trigonal ordered Mg0.5Zn0.5O (P3m1), biaxial ε_∥ = +3.6%, (0001) plane; GW (G₀W₀@PBE); computed lowest direct band-gap energy E_dir: 3.208 eV; vs lab value: Mg0.5Zn0.5O (alloy, P63mc): band gap 4.5 eV (film)
monoclinic Li5TaO5 (C2/m); GW (G₀W₀@PBE); computed lowest direct band-gap energy E_dir: 5.998 eV
KNbO3 (Amm2); PBE0; computed lowest direct band-gap energy E_dir: 4.941 eV
BaPbSn2O6 (P4/mmm); HSE06@PBE; computed lowest direct band-gap energy E_dir: 3.636 eV
MgHgO2 (P3m1); HSEsol; computed lowest direct band-gap energy E_dir: 0.862 eV
trigonal ordered PbZnS1.5Se0.5 (P3m1); r²SCAN; computed lowest direct band-gap energy E_dir: 1.683 eV
tetragonal ordered Zr0.5Ti0.5O2 (P-4m2); GGA-PBE; computed lowest direct band-gap energy E_dir: 2.453 eV; vs lab value: Zr0.5Ti0.5O2 (alloy, Pbcn): band gap 3.65 eV (diffuse reflectance at room temperature)
hexagonal NaNbS2 (P63/mmc), biaxial ε_∥ = -2.25%, (0001) plane; HSE06@PBE; computed lowest direct band-gap energy E_dir: 1.866 eV